compound & space group & case & theory & result & measured \\
\hline
Ru₆NbTa₂Ti₃ & P4mm, #99 & neutral V_Ti (site 1 of 3), calculated in a cell of 24 atoms & hybrid DFT (HSE06) & average DOS within approximately ±0.4 eV of the Fermi level 0.334 states/eV per atom & - \\
Cu₂Au₄Sr₃ & C2/m, #12 & - & PET-OMat-S (machine-learned potential) & compression modulus 49 GPa & - \\
In₂NbTa₂S₆ & C2, #5 & Te_S, site fraction 1/18 & DFT-PBEsol & average DOS within approximately ±0.4 eV of the Fermi level 0.277 states/eV per atom & - \\
Ag₃PS₄ & Pmn2₁, #31 & Bi_P, site fraction 1/4 & M05 & computed HOMO-LUMO gap 1.943 eV & - \\
tetragonal VLaO₄ & I4₁/amd, #141 & - & DFT (r2SCAN) & ΔHf -3.3 eV atom⁻¹ & - \\
litharge (PbO) & - & In_Pb, site fraction 1/16 & SCAN & computed largest energy gap near the Fermi level 0.822 eV; computed HOMO-LUMO gap 0.822 eV & undoped PbO (tetragonal alpha-PbO, P4/nmm): band gap 1.9 eV (optical measurement) \\
Ni₂MgTe₃ & P6₃22, #182 & - & MACE-MPA-0 (machine-learned potential) & volume 21 A^3/atom & - \\
Pb₃Zr₅Sb & P6₃/mcm, #193 & neutral Zr_Pb, calculated in a cell of 36 atoms & DFT-PBEsol & average DOS within approximately ±0.4 eV of the Fermi level 0.619 states/eV per atom & - \\